Benchmark for KCu3P3O8F6 (C2/c)

Volume
- lab: 12.78 Å³/atom (120 K, diffraction)
- calculated, r2SCAN+U+rVV10: 12.62 Å³/atom
- calculated, r2SCAN+U: 13.01 Å³/atom
- calculated, r2SCAN: 13.08 Å³/atom